Computed values

| Crystal | Symmetry | Case | Functional | Remark | Result | experiment |
|---|---|---|---|---|---|---|
| CdTa₂O₆ | C2/m, #12 | - | PBEsol | - | static permittivity 15.3 | - |
| MgGa₄P₄S | R3m, #160 | - | PBEsol | - | hole mass (harmonic mean over directions) 0.261 m_e | - |
| HfTe | P6₃mc, #186 | - | SCAN | doubtful: the k-mesh, or the interpolation on it, may be too coarse | density of states within about 0.2 eV of the Fermi level 0.609 states/eV per atom; mean Fermi velocity 1.892 10⁵ m/s | - |
| SrCO3 | R3m | - | PBEsol+D3(BJ) | - | bulk modulus 60 GPa | SrCO3 (Pnma): bulk modulus = 62 GPa (powder, high-pressure X-ray diffraction) |
| CuC₂P₃ | Cmcm, #63 | - | rVV10 | - | bulk modulus 41 GPa | - |
| In3AlN4 | Pm | - | PBEsol | without LO-TO splitting | top optical phonon 660 cm⁻¹ | - |
| SrCuAsF | P4/nmm, #129 | - | LDA | doubtful: it includes the strain energy of another functional's geometry | energy of formation -1.87 eV per atom | - |
| HfTi3N4 | Pmmm | - | LDA | - | density of states within about 0.2 eV of the Fermi level 0.367 states/eV per atom | - |
| Ti2Ni | I4/mmm | +2.4% biaxial strain in the (001) plane | rMS-RPBEl | - | density of states within about 0.2 eV of the Fermi level 0.732 states/eV per atom; mean Fermi velocity 3.628 10⁵ m/s; energy relative to the unstrained cell 7.928 meV/atom; mean in-plane stress, positive in tension 4.439 GPa | - |
| CdHgZn2Te4 | Cm | - | DD-RSH-CAM | - | calculated band gap 1.45 eV | - |
| WCdAl₂ | I4/mmm, #139 | - | r²SCAN+SOC | - | density of states within about 0.4 eV of the Fermi level 0.125 states/eV per atom | - |
| ZrRhAs | F4̄3m, #216 | - | MS2 | - | mean electron mass 0.32 electron masses | - |
| MnZnSe₂ | P4̄m2, #115 | - | optB86b-vdW | not the ground state; without LO-TO splitting | top optical phonon 230 cm⁻¹ | - |
| Ti₃NbC₂N₂ | Pmm2, #25 | - | r²SCAN-L | - | net moment 0.19 μB per atom | - |
| Bi₂In₂S₅O | P1, #1 | -1.5% biaxial strain parallel to (010) | PBEsol | - | volume 22.7 Å³ per atom | - |
| LiH2PO3S | Cm | - | HSE06 | - | volume 12.4 Å³ per atom | - |
| Cd₄S₃Te | Pmn2₁, #31 | - | r²SCAN+D4 | - | calculated band gap 1.44 eV | - |
| W2CuAl5 | P4/mmm | - | r²SCAN | doubtful | resistivity from phonons at 300 K (in the basal plane) 27.78 μΩ cm; resistivity from phonons at 300 K (along c) 13.49 μΩ cm; electron-phonon coupling constant λ 0.094; electrons' mean free path at 300 K 33.93 nm | - |
| B19 WIr | - | - | PBEsol | - | density of states within about 0.2 eV of the Fermi level 0.607 states/eV per atom; mean Fermi velocity 5.903 10⁵ m/s | - |
| SrAg₂GaS₄ | I4̄2m, #121 | - | vdW-DF3-opt2 | - | volume 21.4 Å³ per atom | - |
| CsK₃H₄ | I4/mmm, #139 | +1.6% biaxial strain parallel to (001) | r²SCAN | - | lowest optical phonon at the zone centre (negative if imaginary) 55.79 cm⁻¹; mean electronic relative permittivity 2.649; long-wavelength refractive index (mean over directions) 1.628; birefringence (extraordinary less ordinary index) -0.009 | - |
| HfTiMo2Si4 | Pm | - | PBEsol | - | volume 14.8 Å³ per atom | - |
| LiZrRuP | F4̄3m, #216 | - | LDA | - | volume 13.5 Å³ per atom | - |
| In4NAs3 | P3m1 | at 3 GPa | PBEsol | - | volume 23.7 Å³ per atom | - |
| 2H-ScCuO₂ | - | under an applied pressure of 2.5 GPa | mBEEF | - | volume 12.8 Å³ per atom | ScCuO2 (P63/mmc) at ambient pressure: volume = 12.74 Å³/atom (290 K, diffraction) |
| Li₃H₃N₂ | Pm, #6 | - | PBEsol | - | volume 8.0 Å³ per atom | - |
| ZrO₂ | P4₂/nmc, #137 | - | r²SCAN | - | volume 11.3 Å³ per atom | volume = 11.13 Å³/atom (diffraction) |
| AlGa2PO7 | Cm | - | r²SCAN | - | highest zone-centre vibration of the computed cell 1164 cm⁻¹; energy of mixing from Al3PO7 and Ga3PO7 in the R3m structure 1.638 meV/atom | - |
| Ca₂PdCuP₂ | P6̄m2, #187 | - | HSE06 | - | density of states within about 0.2 eV of the Fermi level 0.165 states/eV per atom | - |
| zinc-blende SiGe | F-43m | +2.25% uniaxial strain along [110] | PBEsol | - | lowest optical phonon at the zone centre (negative if imaginary) 397.0 cm⁻¹ | - |
| IrPO4 | I41md | - | PBEsol | - | energy of formation -1.23 eV per atom | - |
| YSc2AlN4 | R-3m | -0.8% biaxial strain in the (10-10) plane | PET-OMat-S (machine-learned potential) | - | volume 11.4 Å³ per atom | - |